Calculated properties

In experiments on BN (F-43m), the band gap is 6.5 eV (cubic, 300 K). At the HSE06@PBE level, BN (F-43m) shows a calculated band gap of 5.87 eV. According to GGA-PBEsol, vacancy-ordered double perovskite cesium hexaiodotellurate has a volume of 43.5 Å³ per atom. Measurements on unstrained CaS (cubic, Fm-3m) find a band gap of 4.52 eV (single crystal, indirect, optical absorption). According to GW (G0W0@PBE), B1 calcium sulphide (biaxially strained by +2.4% in the (001) plane, cell otherwise fixed) has a calculated band gap of 4.17 eV. Experiment gives LiCl (Fm-3m) a volume of 17.00 Å³/atom (diffraction). At the GGA-PBEsol level, rocksalt lithium chloride shows a volume of 16.3 Å³ per atom.